compound  space group  system  measured  theory  remark  computed bandgap energy [eV]
SnSr3O4  Amm2, no. 38  -  -  N12-SX  -  3.0
Y2Cl2I3Br  P1  -  -  HSE06+D3(BJ)  -  3.7
Zn3CdCsAs3  Pmm2, no. 25  -  -  r2SCAN0  -  1.7
Mn3Ga2Al  Cmmm  +4.5% shear strain between [010] and [001]  -  r2SCAN meta-GGA  -  0.0
ordered CdS0.6Se0.4  R3m, no. 160  -  -  GW (G₀W₀@PBEsol)  -  1.3
chalcopyrite copper aluminum sulfide  -  -  band gap 3.49 eV (300 K, optical)  M08-SO  -  5.4
PtHfS3Te  P3m1, no. 156  -  -  rVV10  -  0.2
Cu2SrS2  I4/mmm, no. 139  -  -  HSE06 hybrid DFT  -  2.2
PbSnLi2Se3  Cm, no. 8  -  -  MN15-L  -  0.6
Sn3S5Se  P3m1, no. 156  -  -  HISS  -  0.7
Zn5Fe  R32, no. 155  -  -  HSE06 hybrid DFT  not the ground state  0.0
GaAgCl3Br  P1, no. 1  +1% uniaxial strain along [100]  -  HISS  -  5.4
Rb2LiBiCl6  Fm-3m  -  -  evGW0@r2SCAN  -  6.0
ZnMgLi2As2  P-4m2, no. 115  2 + 2 superlattice  -  HSE06 hybrid DFT  -  1.7
Rb2LiIrI5Br  Cm  -  -  GW (G₀W₀@PBE)  -  2.9
Na2TiTeO6  R3  -2.4% biaxial strain in the (0001) plane  -  HSE06 hybrid DFT  -  4.8